DFT results

ordered In0.2Ga0.4Al0.4N (R3m, no. 160), -2.4% biaxial (11-20) strain at constant perpendicular cell length / r2SCAN / calculated bandgap energy 1.48 eV
orthorhombic ZnSiN2 (Pna21), +0.5% uniaxial strain along [100] / optB88-vdW / calculated bandgap energy 3.56 eV
ordered Ge0.5Si0.5O2 (P21/c, no. 14), uniaxial strain ε = +1% along [100] / PBE / strain-induced change in total energy 0.841 meV/atom / axial stress under uniaxial loading (tensile positive) 3.070 GPa
copper lead oxide (CuPbO2) (P4mm, no. 99), at a pressure of 3 GPa / PBEsol / average Fermi velocity 4.469 10⁵ m/s
rock-salt gadolinium arsenide / PBEsol / density 7.876 g/cm³ / ⟨d_NN⟩ 2.903 angstrom / cell parameter a 5.807 angstrom / average distance from the As site to its 6 nearest neighbors 2.903 angstrom; vs experiment: a = 5.864 Å
ruthenium mercury carbide (Ru3HgC) (Pm-3m, no. 221), uniaxial strain ε = -1% along [110] / PBEsol (remark: doubtful) / largest on-site spin moment 0.000 μB / strain-induced change in total energy 1.265 meV/atom / axial stress under uniaxial loading (tensile positive) -3.013 GPa
chromium gallium selenide (Cr4GaSe8) (F-43m, no. 216) / PBEsol / largest on-site spin moment 0.254 μB
ordered Hg0.5Zn0.5S (R3m, no. 160) / PBE / lowest ω_opt(Γ) (< 0 if imaginary) 40.56 cm⁻¹